| Compound | Symmetry | Functional | Volume [Å³/atom] | experiment |
|---|---|---|---|---|
| Hf₃LiSe₆ | P-3m1 | r2SCAN+rVV10 | 22.9 | - |
| WS₂ | P6₃/mmc | HSE06+D3 | 16.8 | volume = 17.68 Å³/atom (diffraction) |
| InBa₃N | Amm2 | r2SCAN | 35.9 | - |
| Ag2BeSnSe4 | I-4 | r2SCAN+rVV10 | 24.1 | - |
| Si₃Te₄ | R-3m | r2SCAN+D4 | 25.6 | - |
| RaSiO3 | Pm-3m | r2SCAN | 11.7 | - |
| Ni₄MgAs₂ | P4₂/mnm | r2SCAN | 13.3 | - |
| MgCu₂GeTe₄ | I-42m | r2SCANh | 28.3 | - |
| La2Be2O5 | C2/c | r2SCAN | 11.4 | - |
| 1T'-MoTe₂ | - | r2SCAN+rVV10 | 26.1 | MoTe2 (P63/mmc): volume = 24.96 Å³/atom (diffraction) |
| LiGa3P2Se2 | P-4m2 | r2SCAN | 21.6 | - |
| Ga2BiAs | I-42d | HSE06+D3 | 25.8 | - |
| Ru₂TaMg | Fm-3m | r2SCAN | 15.0 | - |
| CdHf₃N | Cmcm | r2SCAN | 17.5 | - |
| Pt₃Fe₅ | P4/mmm | r2SCAN | 13.5 | - |
| Zn₂CdMg₂Se₅ | Cmc2₁ | r2SCAN+rVV10 | 25.0 | - |